crystal & space group & case & method & remark & result & expt. \\
\hline
skutterudite CeOs4P12 & - & - & OFR2 & - & lattice parameter a 8.077 Å & a = 8.075 Å (skutterudite) \\
filled skutterudite LaFe4Sb12 & - & - & revPBE & - & isotropic modulus of rigidity 55.2 GPa; polycrystalline elastic modulus E 135 GPa; isotropic transverse contraction ratio 0.226; C11 182 GPa; C12 32.6 GPa; C13 32.6 GPa & shear modulus = 57 GPa (skutterudite, 298 K, 99% dense), Young's modulus = 141 GPa (skutterudite, 298 K, 99% dense), Poisson's ratio = 0.23 (skutterudite, 298 K, 99% dense) \\
CeCu2Si2 & I4/mmm, No. 139 & - & vdW-DF3-opt2 & - & atomic volume 16 Å³ per atom & volume = 16.59 Å³/atom (198 K, diffraction) \\
orthorhombic zinc monoantimonide & Pbca, No. 61 & - & BLYP & - & formation energy from the elements -0.1 eV per atom & formation enthalpy = -0.0987 eV/atom (298 K) \\
double perovskite caesium sodium bismuth chloride & - & - & revPBE+D3 & - & atomic volume 33 Å³ per atom & volume = 31.87 Å³/atom (298 K, diffraction) \\
tetragonal CsAuBr3 perovskite & - & - & LDA & - & atomic volume 31 Å³ per atom & - \\
zinc-blende boron monophosphide & F-43m, No. 216 & - & HSE06 & without LO-TO splitting & highest optical phonon frequency at Γ 843 cm^-1 & highest zone-centre phonon = 794 cm⁻¹ (zinc blende, 300 K, Raman scattering) \\
rock-salt MgS & Fm-3m & - & rev-vdW-DF2 & without LO-TO splitting & highest optical phonon frequency at Γ 234 cm^-1 & highest zone-centre phonon = 240 cm⁻¹ (infrared spectroscopy) \\
KBiSe2 & R-3m & - & HSE06, corrected for spin-orbit coupling & - & formation energy from the elements -0.8 eV per atom & - \\
CsCdInTe3 & C2/c, No. 15 & - & SCAN & - & atomic volume 41 Å³ per atom & volume = 39.58 Å³/atom (293 K, diffraction) \\
hcp holmium & - & - & r2SCAN & - & bulk elastic modulus 44 GPa & bulk modulus = 40.8 GPa \\
stibnite diantimony trisulfide & Pnma, No. 62 & - & PBE & - & longitudinal elastic wave velocity 2.52 km/s; v_T 1.40 km/s; θ_D 132 K & Debye temperature = 310 K (orthorhombic) \\
wurtzite CdS & P63mc & - & r2SCAN & - & C33 93.1 GPa; C44 14.9 GPa & C33 = 94.1 GPa (hexagonal, single crystal, 298 K), C44 = 15.04 GPa (hexagonal, single crystal, constant electric field) \\
Hf2Au & I4/mmm, No. 139 & - & r2SCAN+D4 & - & atomic volume 20 Å³ per atom & volume = 20.19 Å³/atom (diffraction) \\
zinc-blende gallium monoarsenide & - & - & MS2 & - & lattice parameter a 5.657 Å & a = 5.653 Å (cubic zinc blende, XRD peak at bulk reference position) \\
aluminium triiodide & P21/c, No. 14 & - & B3LYP & it relaxed far from the starting structure & formation energy from the elements -0.9 eV per atom & formation enthalpy = -314 kJ/mol (298 K) \\
α-iron tetraphosphide & - & - & HSE06 & - & atomic volume 14 Å³ per atom & FeP4 (C2221): volume = 14.13 Å³/atom (diffraction) \\
Y5Pb3 & P63/mcm & - & LDA & - & atomic volume 28 Å³ per atom & - \\
T′-neodymium copper oxide & - & - & revPBE & without LO-TO splitting & highest optical phonon frequency at Γ 481 cm^-1 & highest zone-centre phonon = 511 cm⁻¹ (tetragonal T' structure, single crystal, infrared reflectivity) \\
Cr5B3 & I4/mcm, No. 140 & - & r2SCAN & - & cohesion energy 4.76 eV per atom & - \\
barium copper sulfide fluoride & P4/nmm, No. 129 & - & LDA & - & atomic volume 18 Å³ per atom & - \\
yttrium gallium garnet (YGG) & - & r²SCAN-relaxed geometry & G0W0@r2SCAN, plus r2SCAN's shift by spin-orbit coupling & - & calculated energy band gap 6.0 eV & optical gap = 5.5 eV (295 K, absorption onset) \\
beryllium & P63/mmc, No. 194 & - & r2SCAN0 & - & bulk elastic modulus 125 GPa & bulk modulus = 115 GPa (polycrystal, grade I-701-H) \\
bixbyite In2O3 & Ia-3 & - & BEEF-vdW, with its ensemble's spread & - & formation energy from the elements -1.6 eV per atom & formation enthalpy = -930.9 kJ/mol, or -1.93 eV/atom (298 K) \\
scheelite-type calcium wolframate & - & - & vdW-DF3-opt2 & without LO-TO splitting & highest optical phonon frequency at Γ 900 cm^-1 & highest zone-centre phonon = 912 cm⁻¹ (scheelite, single crystal, Raman, Ag mode) \\
uranium tetraboride & P4/mbm, No. 127 & - & PBE+D3 & - & formation energy from the elements -0.5 eV per atom & formation enthalpy = -245.7 kJ/mol (298 K) \\
In & I4/mmm & - & HSE06+D3 & in the listed cell's axes, as a mean over any domains of the calculated Fm-3m structure; from a calculation that gave no moduli & C11 59.3 GPa; C12 39.7 GPa; C13 51.2 GPa; C33 47.8 GPa; C44 9.8 GPa; C66 -1.7 GPa & C11 = 45.35 GPa (tetragonal, single crystal, 300 K, adiabatic), C12 = 39.5 GPa (single crystal, 293 K), C13 = 40.5 GPa (single crystal, 293 K), C33 = 44.4 GPa (single crystal, 293 K), C44 = 6.55 GPa (single crystal, 293 K), C66 = 12 GPa (tetragonal, In type) \\
EuTiO3 & Pm-3m & - & BEEF-vdW & - & formation energy from the elements -3.2 eV per atom & - \\
L12 FePt3 & Pm-3m & - & r2SCAN+D4 & - & lattice parameter a 3.874 Å & a = 3.88 Å (L1_2) \\
calcite-type iron(II) carbonate & - & - & optB88-vdW & - & lattice parameter a 4.702 Å; c lattice constant 15.204 Å & a = 4.692, c = 15.38 Å (diffraction) \\
rhombohedral Bi2Te3 & R-3m & - & rVV10 & without LO-TO splitting & highest optical phonon frequency at Γ 133 cm^-1 & highest zone-centre phonon = 134 cm⁻¹ (single crystal, 298 K, A1g Raman mode, bulk, Raman spectroscopy) \\
lithium hydride & Fm-3m, No. 225 & - & LDA & - & static k value 14 & static permittivity = 12.9 \\